Calculated properties

PBEsol run on PdSe (P63/mmc) finished: volume = 17.8 Å³ per atom; vs experiment: PdSe (P42/mbc): volume = 19.50 Å³/atom (153 K, diffraction)
r2SCAN run on Bi1 Sb1 Se3 (R3m), at p = 2 GPa finished: calculated direct gap Eg,dir = 0.416 eV
PBE run on In2GaAs3 (Imm2) finished: volume = 27.5 Å³ per atom
PET-OMat-S (machine-learned potential) run on Cr1 Fe3 O6 (R3) finished: compression modulus = 190 GPa
PBE run on Ge3 Pb1 Si2 (C222) finished: N(E) within ~0.4 eV of EF = 0.086 states/eV per atom, total-energy difference E − E(ordered I-4m2) = 0.077 meV per atom
LDA run on Bi1 Ge2 In1 Te5 (R3m) finished: N(E) within ~0.2 eV of EF = 0.271 states/eV per atom
LDA run on GaBPSb (P3m1), +1.6% biaxial strain in the (10-10) plane finished: lowest optical-branch frequency at the BZ center (negative for an imaginary mode) = 77.61 cm^-1
PBE run on B1 Hf4 N1 Ru2 (P-3m1), fixed Hf4Mo2BN cell finished: mean nearest-neighbor separation = 2.480 Å, average nearest-neighbor distance at the 12-coordinate Ru site = 3.015 Å
r2SCAN run on Au1 Co1 Li2 Mg4 (R-3m), uniaxial strain ∥ [0001]: +2.4% finished: N(E) within ~0.2 eV of EF = 0.503 states/eV per atom
PET-OMAD-S (machine-learned potential) run on ordered In0.75Ga0.25Sb0.5P0.5 (Cmm2), at p = 1 GPa (remark: without LO-TO splitting) finished: maximum zone-center phonon frequency (no LO-TO splitting) = 302 cm^-1
PBE run on cuprite (Cu2O), under +6.75% shear between [001] and [110] finished: E(ε) − E(0) = 1.473 meV per atom, shear stress = 0.552 GPa
MS2 run on Al1 Ga2 P3 (Cc) finished: calculated direct gap Eg,dir = 2.317 eV